Calculated properties

compound; space group; case; experiment; functional; remark; result
Pt₂Au₂CdGe; P6̄m2, No. 187; under 3 GPa pressure; -; PW91; -; electronic density of states near the Fermi level (within about 0.2 eV) 0.391 states/eV per atom
TiMo₃S₈; P6̄m2, No. 187; -3% biaxial strain parallel to (0001), zero out-of-plane strain; -; rev-vdW-DF2; -; "ΔE vs. the undeformed cell 28.28 meV atom⁻¹; half-trace of the in-plane stress tensor (compression negative) -8.799 GPa"
ordered Hf₀.₂₅Zr₀.₇₅S₂; P4̄m2, No. 115; -; -; DFT-PBE; without LO-TO splitting; highest optical phonon frequency at Γ 365 cm⁻¹
Heusler VFe₂Al; -; (110) plane strained biaxially by +2%; -; WC; -; "ΔE vs. the undeformed cell 12.34 meV atom⁻¹; half-trace of the in-plane stress tensor (compression negative) 8.564 GPa"
ordered In₀.₇₅Ga₀.₂₅Se; P3m1, No. 156; (101̄0) plane strained biaxially by -2%; -; HSE06@PBE; -; calculated band gap 0.83 eV
tetragonal BaTiO3; P4mm; -1% biaxial strain in the (001) plane; unstrained BaTiO3 (tetragonal perovskite, P4mm): highest zone-centre phonon = 520 cm⁻¹ (powder, 300 K, Raman spectroscopy); DFT-PBEsol; without LO-TO splitting; highest optical phonon frequency at Γ 532 cm⁻¹
ordered InP₀.₆As₀.₄; I4̄m2, No. 119; +1% uniaxial deformation along [100], cell otherwise fixed; -; DFT-PBE; -; "mean nearest-neighbour distance 2.615 Å; min. P–1NN distance 2.600 Å; longest P–neighbour distance in the first coordination sphere 2.610 Å"
Cd4Zn4STe7; Cm; -2% biaxial strain in the (100) plane; -; MACE-MPA-0+D3(BJ) (machine-learned potential); -; volume 29.9 Å^3/atom
4H-SiC; -; (0001) plane strained biaxially by -3%; unstrained SiC (R3m): volume = 10.33 Å³/atom (diffraction); PET-OMAD-S+D3(BJ) (machine-learned potential); -; volume 9.6 Å^3/atom
CsCeO₂; P4/mmm, No. 123; +2% uniaxial deformation along [001], cell otherwise fixed; -; DFT (LDA); doubtful; "electronic density of states near the Fermi level (within about 0.2 eV) 1.237 states/eV per atom; spin polarization P close to the Fermi level 53.85 %"
Li₂AuGa; F4̄3m, No. 216; under 5 GPa pressure; -; r2SCAN+SOC; -; "electronic density of states near the Fermi level (within about 0.2 eV) 0.268 states/eV per atom; mean Fermi speed 10.83 10⁵ m/s"
fcc Sb; Fm-3m; -; "a = 4.61 Å (diffraction); Sb (R-3m): density = 6.69 g/cm³ (300 K)"; DFT-PBEsol; -; "ρ 7.722 g/cm3; mean nearest-neighbour distance 3.333 Å; lattice parameter a 4.714 Å; average distance from the Sb site to its 12 nearest neighbors 3.333 Å"